Compound & Symmetry & System & experimental value & Theory & Remark & Result \\
\hline
Ca2ScMoO6 & C2/m & - & - & GGA-PBEsol & - & electronic DOS in a window of about ±0.2 eV centered on the Fermi energy 0.396 states/eV per atom \\
Lu3NbO7 & Pnma & on the lattice of La3NbO7 & unstrained Lu3NbO7 (alloy, Fm-3m): band gap = 3.8 eV (absorption edge in optical transmission) & LDA & - & calculated lowest direct bandgap 2.856 eV \\
FeCu2 & Fmmm & - & - & GGA-PBEsol & not the ground state & magnetic moment 0.00 μB per atom \\
Mo$_{5}$CrTa$_{6}$ & Immm & +3% biaxial strain parallel to (010), zero out-of-plane strain & - & GGA-PBEsol & - & electronic DOS in a window of about ±0.4 eV centered on the Fermi energy 0.878 states/eV per atom; ΔE vs. the undeformed cell 46.93 meV/atom; mean in-plane stress σ$_{∥}$ (positive = tensile) 14.58 GPa \\
Ga$_{4}$In$_{3}$P$_{4}$As$_{3}$ & R3m & - & - & SevenNet-l3i5 (machine-learned potential) & - & G$_{VRH}$ 32.38 GPa; VRH-averaged elastic modulus E 81.85 GPa; elastic constant C$_{11}$ 103.8 GPa; elastic constant C$_{12}$ 35.75 GPa; elastic constant C$_{13}$ 32.26 GPa; elastic constant C$_{33}$ 112.5 GPa \\
FeAlAg$_{2}$Cl$_{6}$I$_{2}$ & P1 & opposite spins on successive (010) layers & - & LDA & - & calculated lowest direct bandgap 0.743 eV \\
B2 CoAl & Pm-3m & - & band gap = 0 eV (metallic, no gap) & r2SCAN+SOC & - & calculated band-gap energy 0.00 eV \\
Ag$_{4}$LuYO$_{8}$ & I$\bar{4}$ & - & - & r²SCAN & - & formation energy per atom -1.52 eV/atom \\
B2 CoSi & - & -4.5% biaxial strain parallel to (001) & - & LDA & - & magnetic moment 0.14 μB per atom \\
Hg$_{2}$Pb$_{2}$SeTe$_{3}$ & P$\bar{4}$m2 & - & - & HSEsol & - & calculated lowest direct bandgap 1.109 eV; direction-averaged hole mass m$_{h}$ (harmonic mean) 0.425 mₑ \\
Nb$_{2}$ScYSi$_{2}$ & Ima2 & - & - & HSEsol & - & calculated band-gap energy 0.00 eV \\
ZrSc$_{4}$N$_{5}$ & I4/m & - & - & MS0 & - & calculated band-gap energy 0.00 eV \\
AlCr$_{3}$ & Pm$\bar{3}$n & - & - & r²SCAN & - & formation energy per atom 0.13 eV/atom \\
MoTaS$_{2}$Te$_{2}$ & R3m & - & - & r2SCAN+D3(BJ) & - & ρ$_{calc}$ 7.366 g/cm3; mean nearest-neighbour (NN) spacing 2.548 Å; a-axis length 3.429 Å; c lattice constant 39.60 Å; ⟨d$_{NN}$⟩ (Ta site, 6-fold coordination) 2.615 Å \\
TaNb2VN4 & Pmm2 & at 3 GPa & - & r²SCAN & - & volume per atom 10.2 Å3/atom \\
Al$_{2}$MgCaO$_{5}$ & Cm & - & - & r²SCAN & doubtful & direction-averaged hole mass m$_{h}$ (harmonic mean) 1.372 mₑ \\
La4SbP2Se & P2/m & on the lattice of La4AsP2Se & - & LDA & - & electronic DOS in a window of about ±0.2 eV centered on the Fermi energy 0.287 states/eV per atom \\
Ag$_{3}$P$_{11}$ & Cm & -3% biaxial strain parallel to (001) & - & PBE0 & - & calculated lowest direct bandgap 2.529 eV \\
Al$_{5}$Cu$_{2}$Ni$_{2}$Rh & P4mm & +0.5% biaxial strain parallel to (001) & - & r²SCAN & - & strain perpendicular to the (001) plane -0.643 % \\
Hf4CO & Cmmm & - & - & AM05 & - & electronic DOS in a window of about ±0.2 eV centered on the Fermi energy 0.450 states/eV per atom \\
Cu$_{2}$Au$_{3}$ & P$\bar{3}$m1 & +2.4% axial strain in the [11$\bar{2}$0] direction & - & EAM (force field) & - & volume per atom 16.0 Å3/atom \\
Co$_{5}$Pt$_{2}$Fe$_{7}$ & P4/mmm & under 6 GPa & - & GGA-PBEsol & - & a-axis length 2.699 Å; c lattice constant 21.83 Å; ρ$_{calc}$ 11.24 g/cm3; mean nearest-neighbour (NN) spacing 2.428 Å; shortest Pt–neighbor distance in the first coordination shell 2.637 Å; distance from Pt to its farthest first-shell neighbor 2.699 Å \\
KCsGe$_{2}$H$_{6}$ & Pm & same cell size and shape as RbKGe$_{2}$H$_{6}$ & - & GGA-PBEsol & - & θ$_{D}$ from elastic constants 197.5 K \\
Ag$_{2}$Mn$_{2}$AsS$_{6}$ & C2/m & opposite spins on successive (100) layers & - & GGA-PBEsol & - & magnetic moment 0.00 μB per atom \\
Ge$_{6}$Se$_{5}$Te & C2/m & - & - & MACE-MPA-0 (machine-learned potential) & - & volume per atom 23.8 Å3/atom \\
TaK$_{3}$SeTe$_{3}$ & R3m & -0.5% axial strain in the [0001] direction & - & HSE & - & m$_{e}$* 0.98 mₑ \\
NbLaCa$_{2}$O$_{6}$ & P2$_{1}$/c & - & - & M05-2X & - & calculated band-gap energy 8.20 eV \\
Sn$_{2}$FeRhSr$_{2}$ & P$\bar{4}$m2 & - & - & r²SCAN & not the ground state & electronic DOS in a window of about ±0.2 eV centered on the Fermi energy 0.608 states/eV per atom; DOS spin polarization near E$_{F}$ 2.36 %; largest local magnetic moment (spin contribution) 2.767 μ_B \\
Pd5PbAs & P4/mmm & on the lattice of Pd5PbP & - & r²SCAN & - & spectral reflectance at 589 nm 64.49 %; refractive index at a wavelength of 589 nm 2.915; absorption index k at 589 nm 4.184; refractive index at a wavelength of 193 nm 1.610; absorption index k at 193 nm 1.706 \\
PbCu$_{4}$SiS$_{4}$Se$_{2}$ & Cm & - & - & r²SCAN & - & electronic DOS in a window of about ±0.4 eV centered on the Fermi energy 0.319 states/eV per atom \\
TlAgCdS2 & P2/c & - & - & GGA-PBEsol & - & calculated lowest direct bandgap 1.729 eV \\
C$_{20}$H$_{14}$N$_{2}$O$_{8}$ & P$\bar{1}$ & under 2 GPa & C20H14N2O8 (P-1) at ambient pressure: volume = 9.84 Å³/atom (296 K, diffraction) & HSE06+D3(BJ) & - & volume per atom 8.8 Å3/atom \\